DFT results

We ran HSEsol on In2O2Te [I4/mmm] and found that its computed VBM–CBM gap is 0.00 eV. When B2 TiZn [Pm-3m] is calculated with DFT-LDA, the average volume per atom is 14.4 Å^3/atom. When unstrained YPdBi (F-43m) is measured, the band gap is 0.1 eV (4.6 K, scanning tunnelling spectroscopy). When half-Heusler YPdBi (uniaxial ε_[110] = +3%, ε⊥ = 0) is calculated with GGA-PBEsol, the computed VBM–CBM gap is 0.00 eV. In the lab, MgAl2O4 (spinel, Fd-3m) shows a bulk modulus of 196 GPa. When orthorhombic MgAl2O4 (magnesium aluminum oxide) [Imma] is calculated with GGA-PBEsol, the bulk elastic modulus is 202 GPa. We ran PET-OMat-S (machine-learned potential) on trigonal AuAg2Sb (gold silver antimonide) [P3m1] and found that its average volume per atom is 20.3 Å^3/atom. When monoclinic IrRuNi6Si8 (iridium ruthenium nickel silicide) [Pm] is calculated with GGA-PBE, the electronic density of states near the Fermi level (within about 0.4 eV) is 0.317 states/eV per atom. When monoclinic Sc4YAlN6 (scandium yttrium aluminum nitride) [C2] is calculated with GGA-PBE, the mean bond length between the Y site and its 6 nearest neighbours is 2.331 Å. When tetragonal KLaHf2O6 (potassium lanthanum hafnium oxide) [I-42m] is calculated with HSE06@PBE (remark: doubtful), the computed VBM–CBM gap is 6.01 eV. When rhombohedral C3Si2 [R3m] (-1% (11-20) biaxial strain) is calculated with GFN1-xTB (tight binding), the strain energy is 3.133 meV/atom and the mean in-plane stress (negative in compression) is -4.983 GPa. When orthorhombic KVSO6 [P2_12_12_1] (sheared by +1.8% between the [100] and [010] axes) is calculated with PET-OMAD-S (machine-learned potential), the strain energy is 0.181 meV/atom and the stress in shear is 0.236 GPa. We ran HSE06@PBE on rhombohedral InGaAl2O6 (indium gallium aluminum oxide) [R3] and found that its computed smallest direct gap is 5.077 eV. We ran WC on orthorhombic TaZr2MoB8 (tantalum zirconium molybdenum boride) [Pmmm] and found that its computed VBM–CBM gap is 0.00 eV. We ran HSE06@PBE on orthorhombic W3MoS4Se4 [Pmm2] and found that its computed smallest direct gap is 1.305 eV. Experimentally, GaN (wurtzite, P63mc) has a = 3.189, c = 5.186 Å (single crystal, 5e+19 carriers per cm³, 298 K, platelets grown at high pressure, high free-electron concentration, X-ray diffraction). Experimentally, unstrained GaN (wurtzite, P63mc) has a density of 6.1 g/cm³ (300 K). We ran GGA-PBEsol on wurtzite GaN (+1.5% (11-20) biaxial strain) and found that its a is 3.212 Å, its c-axis lattice parameter is 5.263 Å, its ρ_calc is 5.987 g/cm^3, its ⟨dNN⟩ is 1.955 Å, its shortest Ga nearest-neighbour distance is 1.955 Å and its maximum distance from Ga to its first-shell neighbors is 1.973 Å. Experiment gives unstrained AgIn2 (I4/mcm) a volume of 22.17 Å³/atom (diffraction). When CuAl2-type AgIn2 (+1.6% (001) biaxial strain) is calculated with r²SCAN, the average volume per atom is 22.7 Å^3/atom. When tetragonal Th3Al2 intermetallic [P4/mbm] (+1.5% (001) biaxial strain) is calculated with GGA-PBEsol, the lowest q = 0 optical phonon frequency ν_opt (minus sign if imaginary) is 37.08 1/cm. We ran GGA-PBE on monoclinic GeSi2O6 [C2] (-0.75% (001) biaxial strain) and found that its a is 8.741 Å, its unit-cell parameter b is 4.968 Å, its c-axis lattice parameter is 5.591 Å, its ρ_calc is 3.075 g/cm^3, its ⟨dNN⟩ is 1.644 Å and its shortest Si nearest-neighbour distance is 1.627 Å. When tetragonal TiNb2N3 (titanium niobium nitride) [I4/mmm] (uniaxial strain ∥ [110]: -2%) is calculated with GGA-PBE, the electronic density of states near the Fermi level (within about 0.2 eV) is 0.462 states/eV per atom, the strain energy is 8.945 meV/atom and the tension-positive uniaxial stress is -13.80 GPa. We ran GGA-PBEsol on rhombohedral WCu intermetallic [R-3m] (with the lattice vectors of TiCu) and found that its ⟨dNN⟩ is 2.654 Å and its mean bond length between the W site and its 12 nearest neighbours is 2.691 Å. When monoclinic Ba2BiTaO6 (-1% (100) biaxial strain) is calculated with WC, the average volume per atom is 15.5 Å^3/atom. When trigonal Cu2SbBr [P3m1] (with the lattice vectors of Cu2AsBr) is calculated with PBE+D3(BJ), the ⟨dNN⟩ is 2.391 Å and the d_avg (Sb site to first-shell neighbours) is 2.459 Å. When wurtzite-derived MgGeN2 (uniaxial ε_[010] = +3%, ε⊥ = 0) is calculated with GGA-PBE, the hole effective mass (harmonic mean over directions) is 0.545 m₀. Experiment gives unstrained RbBr (Fm-3m) a band gap of 7.5 eV (at an uncertain temperature). When CsCl-type RbBr [Pm-3m] (with the lattice vectors of CsBr) is calculated with GW (G0W0 from PBE), the computed smallest direct gap is 6.390 eV. When Rb2Se3 [Cmc21] (-2.25% uniaxial strain along [010], other dimensions held) is calculated with GGA-PBEsol, the strain energy is 1.594 meV/atom and the tension-positive uniaxial stress is -0.684 GPa.